Calculated properties

Formula; Symmetry; Case; Theory; Remark; Result; experiment
orthorhombic CdHg2STe3Zn; Amm2, #38; -1.6% biaxial strain in the (001) plane; DFT-PBEsol; -; lowest optical phonon frequency at Γ (imaginary shown as negative) 19.56 cm⁻¹; -
orthorhombic MoTa7; Cmmm, #65; -2.4% biaxial strain in the (010) plane, other dimensions held; DFT (r2SCAN); without LO-TO splitting; top zone-centre optical mode 218 cm⁻¹; -
orthorhombic Ag2S3; Fdd2, #43; -; rev-vdW-DF2; -; theoretical smallest direct gap 0.870 eV; -
hcp Fe; P63/mmc; +1.5% biaxial strain in the (11-20) plane; DFT (r2SCAN); -; V/N 10 Å³ per atom; unstrained Fe (Im-3m): volume 11.64 Å³/atom (10 K, diffraction)
AuPS2; Pm; +1% biaxial strain in the (100) plane; r²SCAN+D3(BJ); without LO-TO splitting; top zone-centre optical mode 589 cm⁻¹; -
orthorhombic As2Ba2Mg; Cmc2_1, #36; -; PET-MAD-S 1.6 (machine-learned potential); -; incompressibility 37 GPa; -
tetragonal CdEu10Mg; I4/mmm, #139; -; DFT (r2SCAN); -; "stiffness matrix element C13 11.51 GPa; stiffness matrix element C33 19.88 GPa; stiffness matrix element C44 16.75 GPa; maximum spin magnetic moment on a single atom 7.660 Bohr magnetons; Poisson's ratio (Voigt–Reuss–Hill average) 0.210; isotropic aggregate VP 2.259 km/s"; -
Ti6AlSb2; P-62m; -; DFT-PBEsol; -; "DOS within ~0.2 eV of EF 0.474 states/eV per atom; GH 54.28 GPa; Hill-averaged Young's modulus 141.5 GPa; stiffness matrix element C11 204.8 GPa; stiffness matrix element C12 95.39 GPa; stiffness matrix element C13 91.57 GPa"; -